We ran r2SCAN+DMFT at 600 K with a fixed double counting on Li2MgTi3Sb2Te3 (No. 186) and found that its relative DMFT spectral weight of the magnetic ions at the poorer gap edge (taken as 0 for no gap or a gap set by a wide band) is 0.00 %.

We ran r2SCAN+rVV10 on MgS2O6F2 (P-3) and found that its formation energy is -2.0 eV/atom.

When WMnCo2 (No. 225) is calculated with r2SCAN meta-GGA, the formation energy is -0.1 eV/atom.

When KNa2Sc2TiSe6 (No. 12) is calculated with PBEsol+DMFT at 600 K with a fixed double counting, paramagnetic, the energy gap from paramagnetic DMFT is 0.0 eV, the largest single-axis instantaneous local moment from dynamical mean-field theory is 1.54 Bohr magnetons and the maximum persistent local magnetic moment along one axis in the paramagnetic state (DMFT) is 1.02 Bohr magnetons.

When CuMnVO4 (No. 62) is calculated with r2SCAN+U+rVV10, the calculated band gap is 0.7 eV.

We ran r2SCAN meta-GGA on V2FeIr (Fm-3m) and found that its formation energy is -0.3 eV/atom.

We ran HSE06 hybrid DFT on Bi2Mn4O9 (No. 15) and found that its calculated band gap is 1.8 eV.

We ran r2SCAN+U on orthorhombic CaVO3 (Pnma) and found that its theoretical density is 4.29 g/cc and its energy above the convex hull of competing phases is -3 meV/atom. As measured, it has a density of 4.291 g/cm³ (perovskite type, X-ray cell volume).

We ran r2SCAN+U on FeVO4 (P-421m) and found that its theoretical density is 4.73 g/cc and its energy above the convex hull of competing phases is 83 meV/atom. In experiments on FeVO4 (P-1), the density is 3650 kg/m³, or 3.65 g/cm³.

When Ac2FeAlO6 (No. 127) is calculated with r2SCAN+U, the mass loss as O2 in the first decomposition step is 3.8 %.

When bismuth oxide (No. 148) is calculated with r2SCAN meta-GGA, the magnetic moment per atom is 0.0 Bohr magnetons per atom.

We ran r2SCAN meta-GGA on TiMo4Ga2 (No. 25) and found that its V/N is 15 Å³ per atom.

We ran r2SCAN meta-GGA on Li2AgF6 (No. 12) and found that its compression modulus is 58 GPa.

When B5AsN4 (No. 14) is calculated with r2SCAN+rVV10, the formation energy is -1.1 eV/atom.

We ran HSE06 hybrid DFT on K6MgSi8 (No. 205) and found that its calculated band gap is 2.6 eV.

When CuZr2N3 (R-3m) is calculated with a learned potential, at 300 K with vibrations, on a structure that the potential relaxed and DFT didn't, the MLIP atomic volume at room temperature with phonon contributions is 13.21 Å³ per atom.

When ZnGeO2 (Pca21) is calculated with r2SCAN meta-GGA, the V/N is 15 Å³ per atom.

We ran r2SCAN meta-GGA on Li2Cu2O3 (No. 15) and found that its formation energy is -1.2 eV/atom.

When Nb6C (No. 123) is calculated with r2SCAN meta-GGA, the formation energy is -0.2 eV/atom.

We ran r2SCAN+U on orthorhombic rubidium ferrite and found that its modulus of rigidity is 27 GPa and its Young's modulus is 69 GPa.

We ran r2SCAN+rVV10 on β-tellurium trioxide and found that its V/N is 11 Å³ per atom. When it is measured, the volume is 11.35 Å³/atom (diffraction).

When SrLa3SbSe4 (No. 62) is calculated with r2SCAN meta-GGA, the calculated band gap is 0.7 eV.

When ZrNbMoN5 (No. 62) is calculated with r2SCAN meta-GGA, the V/N is 13 Å³ per atom.

When NiSi (Pmmn) is calculated with r2SCAN meta-GGA, the formation energy is -0.4 eV/atom. When NiSi (Pnma) is measured, the formation enthalpy is -89.6 kJ/mol, or -0.464 eV/atom (298 K).

When MnSb2 (Pa-3) is calculated with r2SCAN meta-GGA, the V/N is 24 Å³ per atom.

We ran G0W0 from HSE06 with spin-orbit coupling on NaCdBi (No. 62) (start: HSE06) and found that its energy margin of the class assignment at the G0W0 level is 1.02 eV, its E_inv (G0W0, negative for inverted bands) is -1.02 eV and its lasting inversion energy from one-shot GW is -1.02 eV.

When zinc-blende ZnO is calculated with r2SCAN meta-GGA, the formation energy is -1.6 eV/atom. Measurements on ZnO (zincite, P63mc) find a formation enthalpy of -348.28 kJ/mol (298 K).

When Lu2CuFeO5 (No. 187) is calculated with r2SCAN+U, the maximum atomic magnetic moment μ_max is 3.88 Bohr magnetons, the magnetisation μ_0M is 0.00 T and the energy change from FM to the most stable non-FM ordering is -168 meV per magnetic atom.

We ran r2SCAN+rVV10 on RhSiSe3Cl (No. 11) and found that its V/N is 24 Å³ per atom.

We ran r2SCAN meta-GGA on CuGaAl2O5 (No. 12) and found that its calculated band gap is 1.6 eV.

We ran r2SCAN+rVV10 on rock-salt ScAs (Fm-3m) and found that its V/N is 20 Å³ per atom. In experiments on it, the volume is 20.39 Å³/atom (diffraction).

When the (010) face of FeWCl6 (No. 51) is calculated with r2SCAN+U+rVV10 (remark: perhaps lowered by a distortion), the surface formation energy is 0.1 J m-2.